compound	symmetry	theory	formation energy per atom [eV per atom]	observed
hexagonal InCoO₃	P6₃mc	r2SCAN+U	-1.47	-
cubic Co₂Mg₃	P4₁32	revTPSS	0.13	-
In2Ge3Sb2	Imm2	r2SCAN+rVV10	-0.02	-
rhombohedral CrNiF₆	R-3	r2SCAN+rVV10	-2.61	-
rhombohedral SnZnO	R3m	r2SCAN+rVV10	-0.87	-
AlB2	P6/mmm	r2SCAN meta-GGA	-0.04	formation enthalpy = -16 kcal/mol (298 K)
Cu5(BO3)Se	C2/m	r2SCAN+rVV10	-0.80	-
monoclinic Ti₂ZnGeS₆	Cm	r2SCAN+rVV10	-1.03	-
cubic BAs	F-43m	r2SCAN+rVV10	-0.12	-
rhombohedral Co₅U	R-3m	r2SCAN meta-GGA	-0.02	-
monoclinic TiAl₂Te₅	C2/m	r2SCAN+rVV10	-0.61	-
TaMnFe2OsGe	Cmc21	r2SCAN+rVV10	-0.19	-
orthorhombic VHfO₃	Pnma	r2SCAN+U	-3.08	-
monoclinic SnRh₂ZnO₆	Cm	r2SCAN+rVV10	-1.37	-
orthorhombic PtMgSc₃P₅	Cmcm	r2SCAN+rVV10	-1.26	-
KCo4O8	I4/m	r2SCAN meta-GGA	-1.36	-
NaBrO3	R3c	r2SCAN meta-GGA	-0.59	NaBrO3 (P213): formation enthalpy = -334.1 kJ/mol (298.15 K, National Bureau of Standards evaluation of thermochemical measurements)
PdTe4	P21/m	r2SCAN+rVV10	-0.16	-
monoclinic MoSnO₅	P2₁/c	r2SCAN+rVV10	-2.00	-
monoclinic ZrMg₂O₄	P2/c	r2SCAN meta-GGA	-3.16	-
monoclinic SnGa₂O₃	P2/m	r2SCAN+rVV10	-1.74	-
monoclinic Ga₃S₄	P2₁/c	r2SCAN+rVV10	-0.75	-
monoclinic BeSi₂O₅	C2/m	r2SCAN+rVV10	-3.01	-
orthorhombic CrPa₂Si₂	Cmmm	r2SCAN meta-GGA	-0.21	-